{"formula": "monoclinic GeMg3O4", "sg": "#8", "xc": "rev-vdW-DF2", "density ρ [g/cm3]": 4.005, "avg. NN distance r_NN [angstrom]": 2.019, "cell parameter a [angstrom]": 4.284, "lattice parameter b [angstrom]": 4.220, "lattice parameter c [angstrom]": 9.796, "β (conventional cell) [°]": 101.2}
{"formula": "tetragonal Ca2LaO6Ta", "sg": "#87", "xc": "GGA-PBEsol", "density ρ [g/cm3]": 5.756, "avg. NN distance r_NN [angstrom]": 2.118, "cell parameter a [angstrom]": 5.810, "lattice parameter c [angstrom]": 8.476, "average nearest-neighbor distance at the 6-coordinate La site [angstrom]": 2.333}
{"formula": "rhombohedral In2NP", "sg": "#160", "xc": "GGA-PBEsol", "density ρ [g/cm3]": 5.658, "avg. NN distance r_NN [angstrom]": 2.267, "cell parameter a [angstrom]": 3.819, "lattice parameter c [angstrom]": 19.14, "average nearest-neighbor distance at the 4-coordinate P site [angstrom]": 2.479}
{"formula": "orthorhombic GeNi", "sg": "Pnma", "xc": "GGA-PBEsol", "density ρ [g/cm3]": 8.313, "avg. NN distance r_NN [angstrom]": 2.324, "cell parameter a [angstrom]": 5.351, "lattice parameter b [angstrom]": 3.423, "lattice parameter c [angstrom]": 5.729, "average nearest-neighbor distance at the 7-coordinate Ge site [angstrom]": 2.467, "experimental value": "a = 5.381, b = 3.428, c = 5.811 Å (diffraction, on the paper's own axes)"}
{"formula": "orthorhombic Ga2La", "sg": "#74", "xc": "r²SCAN", "density ρ [g/cm3]": 6.734, "avg. NN distance r_NN [angstrom]": 2.815, "cell parameter a [angstrom]": 4.346, "lattice parameter b [angstrom]": 7.274, "lattice parameter c [angstrom]": 8.685, "average nearest-neighbor distance at the 4-coordinate Ga site [angstrom]": 2.739}
{"formula": "NaCuClI", "sg": "P4/mmm", "xc": "GGA-PBEsol", "density ρ [g/cm3]": 4.476, "avg. NN distance r_NN [angstrom]": 2.727, "cell parameter a [angstrom]": 3.856, "lattice parameter c [angstrom]": 6.210, "average nearest-neighbor distance at the 6-coordinate Cu site [angstrom]": 2.853}
{"formula": "monoclinic O8Si3Ti", "sg": "#10", "xc": "GGA-PBE", "density ρ [g/cm3]": 4.144, "avg. NN distance r_NN [angstrom]": 1.811, "cell parameter a [angstrom]": 4.335, "lattice parameter b [angstrom]": 2.749, "lattice parameter c [angstrom]": 8.746, "β (conventional cell) [°]": 90.09}
{"formula": "tetragonal GaInN2", "sg": "#115", "xc": "LDA", "density ρ [g/cm3]": 6.794, "avg. NN distance r_NN [angstrom]": 1.997, "cell parameter a [angstrom]": 3.309, "lattice parameter c [angstrom]": 4.746, "average nearest-neighbor distance at the 4-coordinate N site [angstrom]": 2.039}
{"formula": "monoclinic Ge2N2O", "sg": "#12", "xc": "GGA-PBE", "density ρ [g/cm3]": 5.904, "avg. NN distance r_NN [angstrom]": 1.859, "cell parameter a [angstrom]": 12.36, "lattice parameter b [angstrom]": 3.063, "lattice parameter c [angstrom]": 5.794, "β (conventional cell) [°]": 103.9}
{"formula": "trigonal AsGaPTl", "sg": "#156", "xc": "GGA-PBEsol", "density ρ [g/cm3]": 6.357, "avg. NN distance r_NN [angstrom]": 2.489, "cell parameter a [angstrom]": 4.095, "lattice parameter c [angstrom]": 6.835, "average nearest-neighbor distance at the 4-coordinate Tl site [angstrom]": 2.607}
{"formula": "Cr3Si-type Nb3Si", "xc": "GGA-PBEsol", "density ρ [g/cm3]": 7.860, "avg. NN distance r_NN [angstrom]": 2.605, "cell parameter a [angstrom]": 5.061, "average nearest-neighbor distance at the 14-coordinate Nb site [angstrom]": 2.941, "experimental value": "a = 5.12 Å (A15, metastable, made by explosive compression); Nb3Si (Ti3P type, P42/n): density = 7.53 g/cm³"}
{"formula": "HfCuAl", "sg": "F-43m", "xc": "GGA-PBEsol", "density ρ [g/cm3]": 8.588, "avg. NN distance r_NN [angstrom]": 2.566, "cell parameter a [angstrom]": 5.926, "average nearest-neighbor distance at the 8-coordinate Cu site [angstrom]": 2.566}
{"formula": "monoclinic Hf3O8Ti", "sg": "#10", "xc": "r²SCAN", "density ρ [g/cm3]": 8.268, "avg. NN distance r_NN [angstrom]": 2.029, "cell parameter a [angstrom]": 4.755, "lattice parameter b [angstrom]": 3.157, "lattice parameter c [angstrom]": 9.517, "β (conventional cell) [°]": 90.33}
{"formula": "orthorhombic CuO3Sn", "sg": "#29", "xc": "GGA-PBEsol", "density ρ [g/cm3]": 7.051, "avg. NN distance r_NN [angstrom]": 2.014, "cell parameter a [angstrom]": 5.132, "lattice parameter b [angstrom]": 8.051, "lattice parameter c [angstrom]": 5.249, "average nearest-neighbor distance at the 5-coordinate Cu site [angstrom]": 2.042}
{"formula": "rhombohedral Al3Pt2", "sg": "#166", "xc": "GGA-PBE", "density ρ [g/cm3]": 9.882, "avg. NN distance r_NN [angstrom]": 2.582, "cell parameter a [angstrom]": 2.937, "lattice parameter c [angstrom]": 31.79, "average nearest-neighbor distance at the 12-coordinate Pt site [angstrom]": 2.838, "experimental value": "Al3Pt2 (phase not stated): density = 9.862 g/cm³ (phase stable below 1794 K, X-ray)"}
{"formula": "monoclinic HfO2", "sg": "P21/c", "xc": "r²SCAN", "density ρ [g/cm3]": 10.24, "avg. NN distance r_NN [angstrom]": 2.066, "cell parameter a [angstrom]": 5.093, "lattice parameter b [angstrom]": 5.159, "lattice parameter c [angstrom]": 5.270, "β (conventional cell) [°]": 99.48, "experimental value": "density = 10.108 g/cm³ (monoclinic, baddeleyite type, 298 K, X-ray density), a = 5.116, b = 5.172, c = 5.295 Å (on the paper's own axes)"}
{"formula": "tetragonal HfTa", "sg": "#123", "xc": "GGA-PBE", "density ρ [g/cm3]": 14.68, "avg. NN distance r_NN [angstrom]": 2.946, "cell parameter a [angstrom]": 2.946, "lattice parameter c [angstrom]": 4.684, "average nearest-neighbor distance at the 12-coordinate Hf site [angstrom]": 3.072}
{"formula": "cubic GeO4Sn", "sg": "#216", "xc": "GGA-PBEsol", "density ρ [g/cm3]": 2.844, "avg. NN distance r_NN [angstrom]": 1.768, "cell parameter a [angstrom]": 8.417, "average nearest-neighbor distance at the 4-coordinate Sn site [angstrom]": 1.904}
{"formula": "orthorhombic Ge2HfO6Ti", "sg": "#38", "xc": "GGA-PBEsol", "density ρ [g/cm3]": 6.012, "avg. NN distance r_NN [angstrom]": 1.901, "cell parameter a [angstrom]": 7.679, "lattice parameter b [angstrom]": 5.636, "lattice parameter c [angstrom]": 5.969, "average nearest-neighbor distance at the 5-coordinate Ge site [angstrom]": 2.301}
{"formula": "cubic HfO4Ti", "sg": "#216", "xc": "GGA-PBEsol", "density ρ [g/cm3]": 2.992, "avg. NN distance r_NN [angstrom]": 1.828, "cell parameter a [angstrom]": 8.638, "average nearest-neighbor distance at the 4-coordinate Hf site [angstrom]": 1.933, "experimental value": "HfO4Ti (Pbcn): density = 7.21 g/cm³"}
{"formula": "rhombohedral BLaO6Sc2", "sg": "#155", "xc": "GGA-PBE", "density ρ [g/cm3]": 4.546, "avg. NN distance r_NN [angstrom]": 1.804, "cell parameter a [angstrom]": 5.284, "lattice parameter c [angstrom]": 15.21, "average nearest-neighbor distance at the 6-coordinate Sc site [angstrom]": 2.174}
{"formula": "monoclinic C5Mo3Si3", "sg": "#8", "xc": "GGA-PBEsol", "density ρ [g/cm3]": 6.410, "avg. NN distance r_NN [angstrom]": 1.915, "cell parameter a [angstrom]": 4.765, "lattice parameter b [angstrom]": 9.475, "lattice parameter c [angstrom]": 5.336, "β (conventional cell) [°]": 111.7}
{"formula": "cubic CdO6SbTa", "sg": "#216", "xc": "GGA-PBEsol", "density ρ [g/cm3]": 7.096, "avg. NN distance r_NN [angstrom]": 2.045, "cell parameter a [angstrom]": 7.821, "average nearest-neighbor distance at the 12-coordinate Cd site [angstrom]": 2.765}
{"formula": "cubic NSc", "case": "-3% isotropic strain within the (001) plane", "xc": "GGA-PBEsol", "density ρ [g/cm3]": 4.580, "avg. NN distance r_NN [angstrom]": 2.169, "smallest first-neighbour distance of scandium [angstrom]": 2.169, "longest Sc bond length in the first coordination shell [angstrom]": 2.272, "lattice strain Δd/d_0 of the (001) planes [%]": 1.581, "experimental value": "unstrained NSc (NaCl type, Fm-3m): density = 4.34 g/cm³ (298 K)"}
{"formula": "monoclinic AlC2N2Nb3", "sg": "#8", "xc": "GGA-PBEsol", "density ρ [g/cm3]": 6.962, "avg. NN distance r_NN [angstrom]": 2.148, "cell parameter a [angstrom]": 7.704, "lattice parameter b [angstrom]": 2.976, "lattice parameter c [angstrom]": 7.466, "β (conventional cell) [°]": 94.58}
{"formula": "cubic Fe3O4", "case": "+0.8% isotropic strain within the (001) plane", "xc": "GGA-PBEsol", "density ρ [g/cm3]": 5.393, "avg. NN distance r_NN [angstrom]": 1.908, "smallest first-neighbour distance of oxygen [angstrom]": 1.861, "longest O bond length in the first coordination shell [angstrom]": 2.042, "lattice strain Δd/d_0 of the (001) planes [%]": -0.955, "experimental value": "unstrained Fe3O4 (cubic, Fd-3m): density = 5180 kg/m³ (293 K)"}
{"formula": "rhombohedral CNb2Ti", "sg": "#166", "xc": "r²SCAN", "density ρ [g/cm3]": 6.736, "avg. NN distance r_NN [angstrom]": 2.390, "cell parameter a [angstrom]": 3.084, "lattice parameter c [angstrom]": 22.06, "average nearest-neighbor distance at the 6-coordinate Ti site [angstrom]": 2.991}
{"formula": "rhombohedral Se2TaV", "sg": "#166", "xc": "GGA-PBEsol", "remark": "doubtful", "density ρ [g/cm3]": 10.02, "avg. NN distance r_NN [angstrom]": 2.588, "cell parameter a [angstrom]": 3.131, "lattice parameter c [angstrom]": 22.81, "average nearest-neighbor distance at the 6-coordinate Se site [angstrom]": 2.624}
{"formula": "monoclinic Ge3Se4Sn", "sg": "#9", "xc": "rev-vdW-DF2", "density ρ [g/cm3]": 5.526, "avg. NN distance r_NN [angstrom]": 2.614, "cell parameter a [angstrom]": 7.916, "lattice parameter b [angstrom]": 22.27, "lattice parameter c [angstrom]": 5.954, "β (conventional cell) [°]": 131.7}
{"formula": "tetragonal O6Pb2RuTi", "sg": "#123", "xc": "GGA-PBE", "density ρ [g/cm3]": 8.773, "avg. NN distance r_NN [angstrom]": 2.135, "cell parameter a [angstrom]": 3.950, "lattice parameter c [angstrom]": 8.001, "average nearest-neighbor distance at the 6-coordinate Ru site [angstrom]": 1.992}
{"formula": "cubic AuO2", "sg": "#227", "xc": "GGA-PBE", "density ρ [g/cm3]": 7.406}
{"formula": "B-α CsI3Sn", "xc": "r²SCAN", "density ρ [g/cm3]": 4.316, "avg. NN distance r_NN [angstrom]": 3.380, "cell parameter a [angstrom]": 6.243, "average nearest-neighbor distance at the 6-coordinate Sn site [angstrom]": 3.121, "experimental value": "a = 6.219 Å (α, cubic perovskite, high-temperature phase, stable above 426 K)"}